First-principles data

With PBE+U, we obtain for Gd2P2Tl (Cmc21, No. 36) a formation enthalpy of -0.8 eV atom⁻¹.
With LDA, we obtain for AlAs3Ga2 (I-4m2, No. 119) a formation enthalpy of -0.4 eV atom⁻¹.
With PET-OMAD-S (machine-learned potential), we obtain for Cd6SSe5 (Cm) a formation enthalpy of -0.6 eV atom⁻¹.
With LAK, we obtain for Pd3Rb2Se4 (Fddd, No. 70) (remark: doubtful: it includes the strain energy of another functional's geometry) a formation enthalpy of -0.8 eV atom⁻¹.
With PET-OMat-S (machine-learned potential), we obtain for Au2Cl3Cs (Cmcm, No. 63) a formation enthalpy of -0.8 eV atom⁻¹.
Calculations on MoSe6TaV2 (R3, No. 146) with LDA (remark: doubtful) yield a formation enthalpy of -0.6 eV atom⁻¹.
With SCAN, we obtain for TaTe4W (P-6m2, No. 187) (remark: doubtful: it includes the strain energy of another functional's geometry) a formation enthalpy of -0.2 eV atom⁻¹.
Calculations on Cl4Cu2Hg (I-42m, No. 121) with PBEsol yield a formation enthalpy of -0.5 eV atom⁻¹.
Calculations on Al2SbAs (P-4m2) with PET-OMat-S (machine-learned potential) yield a formation enthalpy of -0.3 eV atom⁻¹.
With PBEsol, we obtain for MgPbSSe (P3m1) a formation enthalpy of -0.8 eV atom⁻¹.
Calculations on AsInV (C2, No. 5) with MACE-MPA-0 (machine-learned potential) (remark: doubtful: it relaxed to a cell whose proportions differ from the given one's by over 8%) yield a formation enthalpy of 0.1 eV atom⁻¹.
With LDA, we obtain for CaCd2Mg2Se6Zn (Cm, No. 8) (remark: doubtful: it includes the strain energy of another functional's geometry) a formation enthalpy of -1.0 eV atom⁻¹.
Calculations on BeLiP (P4/nmm, No. 129) with PBE yield a formation enthalpy of -0.6 eV atom⁻¹.
Calculations on As2O2BrI (P4mm) with PBE+D3(BJ) yield a formation enthalpy of -0.8 eV atom⁻¹.
Calculations on Nb4AsP3 (Fdd2) with PBE yield a formation enthalpy of -0.9 eV atom⁻¹.
With PET-OMat-S (machine-learned potential), we obtain for In3AlGa2N6 (P31m) a formation enthalpy of -0.3 eV atom⁻¹.
With SevenNet-l3i5 (machine-learned potential), we obtain for germanium oxide (I41/amd, No. 141) a formation enthalpy of -1.5 eV atom⁻¹. Experiment gives GeO2 (phase not stated) a formation enthalpy of -580 kJ/mol (298 K).
Calculations on NbS4W (P-6m2, No. 187) with PBE (remark: doubtful: it includes the strain energy of another functional's geometry) yield a formation enthalpy of -0.9 eV atom⁻¹.
Calculations on bismuth monotelluride (P-3m1, No. 164) with PET-OMat-S (machine-learned potential) (remark: doubtful: it includes the strain energy of another functional's geometry) yield a formation enthalpy of -0.2 eV atom⁻¹. Experiment gives it a formation enthalpy of -34 kJ/mol (298 K, EMF of concentration cells).
Calculations on PbGe2C (P3m1) with PET-OMAD-S (machine-learned potential) (remark: doubtful: it includes the strain energy of another functional's geometry) yield a formation enthalpy of 0.5 eV atom⁻¹.
Calculations on HfTaO4 (P21/c) with revPBE (remark: doubtful: it includes the strain energy of another functional's geometry) yield a formation enthalpy of -2.8 eV atom⁻¹.
With PBEsol, we obtain for Ti3Hf2W3Si8 (Pmm2) (remark: doubtful: it includes the strain energy of another functional's geometry) a formation enthalpy of -0.4 eV atom⁻¹.
Calculations on MnZnTe2 (R3m) with LDA (remark: not the ground state) yield a formation enthalpy of 0.0 eV atom⁻¹.
Calculations on CuSn3 (P63/mmc, No. 194) with PBE (remark: doubtful: it includes the strain energy of another functional's geometry) yield a formation enthalpy of 0.2 eV atom⁻¹.
With PBE+D3(BJ), we obtain for MoReS2Se2 (P-6m2, No. 187) a formation enthalpy of -0.5 eV atom⁻¹.
Calculations on CaCuGaP2 (I-4m2, No. 119) with WC yield a formation enthalpy of -0.5 eV atom⁻¹.
With PBEsol, we obtain for AgCo (P-6m2, No. 187) a formation enthalpy of 0.5 eV atom⁻¹.
With MACE-MPA-0 (machine-learned potential), we obtain for LiNbO3 (C2/m) a formation enthalpy of -2.6 eV atom⁻¹. When LiNbO3 (rhombohedral, R3c) is measured, the formation enthalpy is -1342 kJ/mol (powder, 298 K, oxide melt solution calorimetry with thermochemical cycle).
Calculations on F6InNaNi (P321, No. 150) with PBE+U yield a formation enthalpy of -2.7 eV atom⁻¹.
Calculations on Eu2Ga2Mg (P4/mbm, No. 127) with PBE+U yield a formation enthalpy of -0.3 eV atom⁻¹.
Calculations on AlB5N6 (P-6m2, No. 187) with PET-OMat-S (machine-learned potential) (remark: doubtful: it includes the strain energy of another functional's geometry) yield a formation enthalpy of -0.8 eV atom⁻¹.
With r2SCAN+rVV10, we obtain for HfAlB4 (Pmmm) (remark: doubtful: it includes the strain energy of another functional's geometry) a formation enthalpy of -0.5 eV atom⁻¹.